Calculated properties

antifluorite dirubidium oxide (Fm-3m) by LAK → cell volume per atom 26.1 Å³/atom; vs measured: volume = 25.52 Å³/atom (diffraction)
Cd2ZnSeTe2 (P3m1) by r²SCAN (remark: without LO-TO splitting) → highest-frequency Γ mode without LO–TO splitting 190 1/cm
lanthanum lutetium oxide (P3m1) by PBE+D3(BJ) → cell volume per atom 14.3 Å³/atom
Au4GaSb (R3) by GGA-PBEsol → calculated density 14.24 g/cm^3, avg. NN distance rNN 2.773 Å, lattice parameter along the a axis 5.495 Å, cell parameter along the c axis 13.10 Å, average Sb-site bond length (12 nearest neighbors) 3.099 Å
Cd2Zn3O5 (Immm), at 4 GPa by GGA-PBE (remark: doubtful) → N(E) within ~0.2 eV of EF 0.056 states/eV per atom
Pt5Ni3Ge2Si6 (Pm), uniaxial [100] strain of +1.5% by GGA-PBE → lattice parameter along the a axis 8.221 Å, b 3.542 Å, cell parameter along the c axis 8.121 Å, calculated density 10.32 g/cm^3, avg. NN distance rNN 2.387 Å, distance from germanium to the closest atom in its first coordination shell 2.447 Å
Pd2PtCo3O6 (C2/m), biaxial ε∥ = +1.5%, (010) plane by r²SCAN → cell volume per atom 10.4 Å³/atom
WTiO4 (Pmn2_1), at 2 GPa by r²SCAN → lattice parameter along the a axis 2.849 Å, b 9.524 Å, cell parameter along the c axis 4.765 Å, calculated density 7.596 g/cm^3, avg. NN distance rNN 1.939 Å, distance from oxygen to the closest atom in its first coordination shell 1.895 Å
ScSb3Se4Te2 (R3m), under biaxial strain of +1% in the (0001) plane, other dimensions fixed by DFT-LDA → strain energy 1.944 meV/atom, avg. in-plane stress (+ = tension) 1.140 GPa
W4Ag (Fmmm), biaxial ε∥ = +1.2%, (001) plane by MACE-MPA-0 (machine-learned potential) → strain energy 5.998 meV/atom, avg. in-plane stress (+ = tension) 4.817 GPa
SnSe, sheet, -1% biaxial strain in its plane by HSE06@PBE → theoretical lowest direct bandgap 1.302 eV
Fe (P4132) by SevenNet-l3i5 (machine-learned potential) → cell volume per atom 10.6 Å³/atom; vs measured: Fe (Im-3m): volume = 11.84 Å³/atom (diffraction)
GdNaInHg (P4/nmm) by GGA-PBE → maximum atom-resolved spin moment 6.984 Bohr magnetons
Sn2ZrS6 (P-3m1), on the lattice of Sn2PtS6 by RPBE → electron band mass 0.58 mₑ
GaInO3 (R-3) by GGA-PBE (remark: doubtful: it includes the strain energy of another functional's geometry) → formation energy -1.64 eV atom⁻¹
Sc2InP3 (P-6m2), at 5 GPa by AM05 → N(E) within ~0.2 eV of EF 0.199 states/eV per atom
W2MoSi6 (C222), +1% biaxial strain in the (001) plane by GGA-PBEsol → strain energy 3.467 meV/atom, avg. in-plane stress (+ = tension) 4.176 GPa
Zn3Sn (I4/mmm) by r²SCAN → N(E) within ~0.2 eV of EF 0.320 states/eV per atom, average electron speed at the Fermi level 14.69 10⁵ m/s
antifluorite dilithium telluride by PBE+D3 → frequency of the lowest Γ-point optical mode (negative values denote imaginary frequencies) 267.9 1/cm
CaPt2 (Fd-3m), in the unit cell of CaAl2 by TPSS → N(E) within ~0.2 eV of EF 0.729 states/eV per atom
TaSiC2 (P3m1), at 3 GPa by GGA-PBEsol → (V − V0)/V0 -1.376 %
14H-carborundum (P3m1), biaxial ε∥ = -3.6%, (0001) plane by GFN1-xTB (tight binding) → strain energy 47.88 meV/atom, avg. in-plane stress (+ = tension) -19.84 GPa
Rh2O3(II)-type indium sesquioxide by RPBE → theoretical lowest direct bandgap 1.078 eV; vs measured: In2O3 (cubic, Ia-3): band gap = 2.8 eV
Au6CTe (P-6m2) by TPSS → N(E) within ~0.2 eV of EF 0.392 states/eV per atom
LiAuTaCl6 (R3) by rev-vdW-DF2 → formation energy -1.20 eV atom⁻¹
MgCuO2 (P3m1) by DFT-LDA → N(E) within ~0.2 eV of EF 0.698 states/eV per atom, electron spin polarization in an energy window around EF -9.17 %, maximum atom-resolved spin moment 0.159 Bohr magnetons
PbMg4S5 (I4/mmm) by GGA-PBEsol → theoretical lowest direct bandgap 0.559 eV
SiGe (Pm) by GFN1-xTB (tight binding) → theoretical band gap 0.16 eV; vs measured: Si0.5Ge0.5 (alloy, amorphous): optical gap = 1.43 eV (film, hydrogenated a-Si,Ge:H, about 50 at.% Ge, magnetron sputtered, Tauc plot)
NaLiCo2O4 (Pmm2), -2.4% uniaxial strain along [001] by GGA-PBE → theoretical band gap 0.00 eV
Sc3GaAs4 (P3m1) by PBE+rVV10L (remark: doubtful: the gap is so narrow that the bands may be crossed or inverted) → theoretical band gap 0.13 eV
Y2Sc3InSb6 (Cm) by PET-OMat-S (machine-learned potential) → G_Hill 22.90 GPa, VRH Young's modulus 60.46 GPa
bcc indium metal by GGA-PBE → N(E) within ~0.2 eV of EF 0.486 states/eV per atom, average electron speed at the Fermi level 14.15 10⁵ m/s, elastic tensor component C11 33.60 GPa, elastic tensor component C12 34.13 GPa, elastic tensor component C44 8.97 GPa